{"formula": "hexagonal Rb2VCS", "sg": "P-6m2", "xc": "RPBE", "net magnetization [μB/atom]": 0.31}
{"formula": "orthorhombic Pb5ZrV4O15", "sg": "Pmm2", "xc": "PBE+U", "net magnetization [μB/atom]": 0.00}
{"formula": "rhombohedral FePd", "sg": "R-3m", "xc": "r²SCAN", "net magnetization [μB/atom]": 1.68, "measured": "Fe0.5Pd0.5 (alloy, Fm-3m): saturation moment per atom 1.586 μB"}
{"formula": "tetragonal Fe2CoPd2", "sg": "I4mm", "xc": "GGA-PBEsol", "net magnetization [μB/atom]": 1.63}
{"formula": "MnFeNi2", "sg": "Pmmm", "xc": "RPBE", "net magnetization [μB/atom]": 1.88}
{"formula": "trigonal Ir3Co7", "sg": "P3m1", "case": "+0.5% (0001) biaxial strain", "xc": "GGA-PBEsol", "net magnetization [μB/atom]": 1.14}
{"formula": "orthorhombic VO2", "sg": "Imma", "xc": "AM05", "net magnetization [μB/atom]": 0.32}
{"formula": "CdCr2S4 thiospinel", "case": "+0.75% (001) biaxial strain", "xc": "GGA-PBE", "net magnetization [μB/atom]": 0.86, "measured": "CdCr2S4 (spinel, Fd-3m): saturation moment per atom 0.793 μB (single crystal, 4.2 K, vapor transport grown)"}
{"formula": "monoclinic NiSnNb2O8", "sg": "C2/m", "xc": "GGA-PBE", "net magnetization [μB/atom]": 0.17}
{"formula": "monoclinic CrBiMoSb3", "sg": "Pm", "case": "uniaxially strained by +2.4% along [100]", "xc": "DFT-LDA", "net magnetization [μB/atom]": 0.50}
{"formula": "hexagonal K6MnSe4", "sg": "P63mc", "case": "AFM, alternating (0001) planes", "xc": "GGA-PBEsol", "net magnetization [μB/atom]": 0.00}
{"formula": "cubic Zr6Co16Si7", "sg": "Fm-3m", "xc": "GGA-PBE", "net magnetization [μB/atom]": 0.00}